First-principles data

Formula  Space group  System  expt.  Theory  Remark  Result
Fe₆In₂SnPb₃  Imm2, orthorhombic  at 3 GPa  -  DFT-HSE06  not the ground state  magnetic moment 1.36 μ_B/atom
Ba2ZrSnO6  P4/mmm  -  BaZr0.5Sn0.5O3 (alloy, Pm-3m): band gap 4.2 eV (UV-vis diffuse reflectance at room temperature)  PBE0  -  calculated electronic band gap 4.78 eV
YCu₂Sn₂  P4/nmm, tetragonal  +2% biaxial strain in the (001) plane, other dimensions held  -  r2SCAN+D3(BJ)-ATM  -  energy relative to the unstrained structure 9.716 meV per atom; ⟨σ∥⟩ (tension positive) 3.726 GPa
KRbNaHoF₆  P4/nmm, tetragonal  -  -  DFT-HSE06  -  largest on-site spin moment 3.928 μ_B